Crystal	Symmetry	Case	experimental value	Theory	Result
wurtzite MgTe	-	neutral H_i, supercell size: 36 atoms, chemical potential limit: Te-rich	-	GGA-PBEsol	formation energy E_f 1.9 eV
rhombohedral ordered Hf0.6Ti0.4N	R-3m, rhombohedral	neutral V_Hf (site 2 of 2), 40 atoms per supercell	-	GGA-PBE	DOS within ~0.4 eV of EF 0.349 states/eV per atom
(11-20) trigonal SnTlRbF6 surface	P3m1, trigonal	12.4 Å thick film	-	HSE	theoretical smallest valence-to-conduction band gap at the same k-point 6.249 eV
trigonal Hg3SrBa2	P-3m1, trigonal	-	-	LDA	DOS within ~0.4 eV of EF 0.698 states/eV per atom
LuN	Fm-3m	-	volume = 13.53 Å³/atom (diffraction)	GGA-PBE	volume per atom 13 A^3/atom
SnCdTe2	R-3m	(11-20) surface, 6.5 Å film	-	LDA	DOS within ~0.2 eV of EF 0.349 states/eV per atom
tetragonal RuZrBa2O6	P4/mmm, tetragonal	Sr_Ba, 1 in every 8 substituted	-	r²SCAN	DOS within ~0.4 eV of EF 0.200 states/eV per atom; spin polarisation in the vicinity of the Fermi level -75.94 %; net μ_spin per cell 8.411 Bohr magnetons; largest local magnetic moment (spin contribution) 1.171 Bohr magnetons
Ga3SeS2	C2/m	sheet, 3 layers	-	RPBE+D4	E_vac − E_CBM 3.7 eV